Computed values

HfP₂S₆ [Fdd2]
functional: HSE06
calculated largest E_g near the Fermi energy: 3.339 eV
calculated E_LUMO − E_HOMO: 3.339 eV

Cs₃As₂Cl₉ [P3̄m1], point defect K_Cs (site 2 of 2), 16.7% K
functional: HISS
calculated largest E_g near the Fermi energy: 3.812 eV
calculated E_LUMO − E_HOMO: 3.812 eV

ZrSnPt₂S₈ [P3̄m1], point defect V_S (q = 0) (site 4 of 4), 36-atom cell
functional: HSE06+D3(BJ)
calculated largest E_g near the Fermi energy: 0.619 eV
calculated E_LUMO − E_HOMO: 0.619 eV

rhombohedral ScCuO₂, point defect Sr_Sc, 1 in 7
functional: HSE06
calculated largest E_g near the Fermi energy: 3.191 eV
calculated E_LUMO − E_HOMO: 0.000 eV
total spin moment m_s of the cell: 1 μ_B
largest local magnetic moment (spin contribution): 0.186 μ_B
lab value: undoped ScCuO2 (3-layer polytype, R-3m): optical gap = 3.88 eV (powder, UV-vis absorption spectra)

Cs2Cu3HfF12 [R-3m], neutral Cs interstitial, 36-atom cell
functional: r2SCAN0
remark: not the ground state; doubtful
calculated largest E_g near the Fermi energy: 3.760 eV

In3Al5P8 [R3m], Sb substituting for P (site 1 of 8), 1 in 24
functional: HSE12
calculated largest E_g near the Fermi energy: 1.627 eV
calculated E_LUMO − E_HOMO: 1.627 eV

InGaSSe, point defect Mg_Ga in a sheet, 1 in 9
functional: HSE06
calculated largest E_g near the Fermi energy: 1.277 eV
calculated E_LUMO − E_HOMO: 1.277 eV
total spin moment m_s of the cell: 1 μ_B
largest local magnetic moment (spin contribution): 0.171 μ_B

In₂AlP₃ [C222]
functional: PBEsol
calculated largest E_g near the Fermi energy: 1.316 eV
calculated E_LUMO − E_HOMO: 1.316 eV

4H-SnS₂
functional: HSE06+D3(BJ)
calculated largest E_g near the Fermi energy: 2.030 eV
calculated E_LUMO − E_HOMO: 2.030 eV
lab value: band gap = 2.22 eV (4-layer polytype, optical absorption)

chalcopyrite CdGeP₂, point defect Ta_Ge, 1 in 8
functional: HSE06
calculated largest E_g near the Fermi energy: 0.686 eV
calculated E_LUMO − E_HOMO: 0.686 eV
total spin moment m_s of the cell: 1 μ_B
largest local magnetic moment (spin contribution): 0.486 μ_B
lab value: CdGeP2 (chalcopyrite, I-42d): band gap = 1.8 eV (77 K, direct, band-band peak, E parallel to c, undoped, photoluminescence)

VOF₂ [P1], point defect Fe_V (site 4 of 4), 1 in 12
functional: HSE06
remark: doubtful: the cell isn't fully relaxed
calculated largest E_g near the Fermi energy: 2.263 eV
calculated E_LUMO − E_HOMO: 2.263 eV
total spin moment m_s of the cell: 15 μ_B
largest local magnetic moment (spin contribution): 4.207 μ_B

InAl₂As₃ [Cc], point defect Ti_Al (site 1 of 2), 1 in 12
functional: r2SCAN0
remark: doubtful
calculated largest E_g near the Fermi energy: 2.854 eV

Mg₃Cd₃S₂Se₄ [P3m1], point defect As_S (next to 4 Mg), 1 in 8
functional: HSE06
remark: doubtful
calculated largest E_g near the Fermi energy: 0.970 eV

SnGe₄O₉ [C2]
functional: HLE17
calculated largest E_g near the Fermi energy: 3.711 eV
calculated E_LUMO − E_HOMO: 3.711 eV

geikielite (MgTiO₃) [R3̄], point defect Zr_Ti, 1 in 8
functional: DD-RSH-CAM
calculated largest E_g near the Fermi energy: 6.898 eV
calculated E_LUMO − E_HOMO: 6.898 eV
lab value: undoped MgTiO3 (R-3): band gap = 3.7 eV (298 K)

Al₇As₄Sb₃ [Cm], point defect Sb_As (q = 0) (site 1 of 4), 28-atom cell
functional: B1WC
calculated largest E_g near the Fermi energy: 1.569 eV
calculated E_LUMO − E_HOMO: 1.569 eV
lab value: Al7As4Sb3 (alloy, F-43m): band gap = 1.64 eV (film, photocurrent spectrum)